DFT results

| compound | symmetry | case | theory | remark | result | measured |
|---|---|---|---|---|---|---|
| Y$_{2}$Sc$_{5}$N$_{7}$ | R$\bar{3}$m | - | PET-OMAD-S (machine-learned potential) | - | mean atomic volume 12.0 A^3/atom | - |
| MgZn$_{6}$O$_{7}$ | Cm | +0.5% biaxial strain in the (001) plane | PBE | - | mean atomic volume 12.4 A^3/atom | - |
| Ni$_{4}$GeSi | Pmmn | -0.8% uniaxial strain along [010] | MACE-MPA-0 (machine-learned potential) | - | mean atomic volume 11.4 A^3/atom | - |
| Fe$_{2}$HgP$_{2}$O$_{8}$ | Fddd | - | PBE+U | - | formation energy per atom -2.07 eV atom⁻¹ | - |
| SnSi$_{3}$C$_{2}$Ge$_{2}$ | Cm | -1% uniaxial strain along [001] | PBEsol | - | near-Fermi-level density of states (DOS, window half-width ≈ 0.2 eV) 0.095 states/eV per atom; strain energy per atom 0.958 meV per atom; tension-positive uniaxial stress -1.818 GPa | - |
| TlMnHf$_{2}$F$_{11}$ | C2/m | - | PBE+U | - | formation energy per atom -3.66 eV atom⁻¹ | - |
| Ti$_{2}$CS$_{2}$ | I4/mmm | +1% biaxial strain in the (001) plane, other dimensions held | PBE+D3(BJ) | doubtful | near-Fermi-level density of states (DOS, window half-width ≈ 0.2 eV) 0.268 states/eV per atom | - |
| LaN3O6 | R3m | - | PBEsol | - | direction-averaged hole mass m$_{h}$ (harmonic mean) 2.669 m₀ | - |
| Cd$_{5}$S$_{3}$SeTe | Imm2 | at 2 GPa | PBE | - | computed direct band gap 0.535 eV | - |
| In2TeS | R-3m | - | r2SCAN | doubtful: it includes the strain energy of another functional's geometry | formation energy per atom -0.42 eV atom⁻¹ | - |
| InFeO3 | R3c | spins alternating (0001) planes | PBE | - | maximum spin magnetic moment on a single atom 3.583 μ_B | - |
| Sn$_{7}$Ge$_{3}$C$_{2}$ | P3m1 | - | PBE+SOC | - | near-Fermi-level density of states (DOS, window half-width ≈ 0.4 eV) 0.289 states/eV per atom | - |
| Hg$_{2}$SSe | Cm | +1.2% biaxial strain in the (001) plane | PET-OMAD-S (machine-learned potential) | - | mean atomic volume 27.2 A^3/atom | - |
| PtTe | R$\bar{3}$m | -2% biaxial strain in the (0001) plane | PBEsol | - | near-Fermi-level density of states (DOS, window half-width ≈ 0.2 eV) 0.483 states/eV per atom; average Fermi velocity 8.098 10⁵ m/s | - |
| cubic PbTiO3 | Pm-3m | - | PBE | - | formation energy per atom -2.30 eV atom⁻¹ | PbTiO3 (macedonite, P4mm): formation enthalpy -1198.7 kJ/mol, or -2.4847 eV/atom (298.15 K) |
| Pb$_{2}$HfTiO$_{6}$ | Fm$\bar{3}$m | - | PBE | doubtful: it includes the strain energy of another functional's geometry | formation energy per atom -2.35 eV atom⁻¹ | - |
| zinc cadmium tungsten oxide (Zn2CdWO6) | Imm2, No. 44 | - | r2SCAN | - | mean atomic volume 15.0 A^3/atom | - |
| Sn$_{2}$Pt$_{2}$S$_{7}$Se | Cm | -3% uniaxial strain along [010], other dimensions held | PBE | - | CBM effective mass 0.44 m₀ | - |
| cuprite (Cu$_{2}$O) | - | +2% biaxial strain in the (111) plane | PBE | - | mean atomic volume 13.3 A^3/atom | unstrained Cu2O (Pn-3m): volume 12.97 Å³/atom (diffraction) |
| GeSi$_{3}$ | R3m | +3% biaxial strain in the (0001) plane | PBE | - | mean atomic volume 22.3 A^3/atom | - |
| NbWMo$_{2}$Se$_{8}$ | P3m1 | at 2 GPa | PBE+D3(BJ) | - | mean atomic volume 19.3 A^3/atom | - |
| Hf$_{3}$ZrO$_{8}$ | Amm2 | +2% uniaxial strain along [001] | PBEsol | - | strain energy per atom 3.734 meV per atom; tension-positive uniaxial stress 5.748 GPa | - |
| Pb$_{2}$ZrTiO$_{6}$ | I4mm | -2.4% biaxial strain in the (001) plane, other dimensions held | r2SCAN | - | strain energy per atom 19.60 meV per atom; direction-averaged in-plane stress σ$_{ip}$ (positive for tension) -9.749 GPa | - |
| Mg$_{3}$Fe$_{3}$As$_{4}$ | P$\bar{4}$3m | - | PBEsol | not the ground state | theoretical density 4.959 g/cm3; mean nearest-neighbour (NN) spacing 2.431 Å; a 5.655 Å; ⟨d$_{NN}$⟩ (Fe site, 4-fold coordination) 2.325 Å | - |
| TaNbO$_{5}$ | Pm | +2.4% biaxial strain in the (010) plane | PBE | - | mean atomic volume 14.6 A^3/atom | - |
| Ta3WC4 | R-3m | at 5 GPa | PBE | - | computed E$_{gap}$ 0.00 eV | - |
| Co$_{3}$TeO$_{6}$ | R3 | - | PBEsol | not the ground state | mean atomic volume 10.5 A^3/atom | Co3TeO6 (C2/c): volume 11.28 Å³/atom (292 K, diffraction) |
| W$_{2}$Se$_{3}$Te | - | nanosheet, +0.8% biaxial strain in its plane | WC | - | computed E$_{gap}$ 1.33 eV | - |
| SnSe$_{2}$ | - | nanosheet, +1.2% uniaxial strain in its plane, at right angles to a shortest lattice vector | r2SCAN | - | electron affinity (EA) 5.37 eV | - |
| cubic perovskite KMgF$_{3}$ | - | +1% biaxial strain in the (110) plane, other dimensions held | HSE06@PBE | - | computed E$_{gap}$ 9.04 eV | - |
| HfZrO$_{4}$ | P$\bar{4}$m2 | - | SevenNet-l3i5 (machine-learned potential) | - | formation energy per atom -3.40 eV atom⁻¹ | - |
| InGaS$_{2}$ | - | nanosheet | LDA | - | lowest q = 0 optical phonon frequency ν$_{opt}$ (minus sign if imaginary) 55.27 cm⁻¹ | - |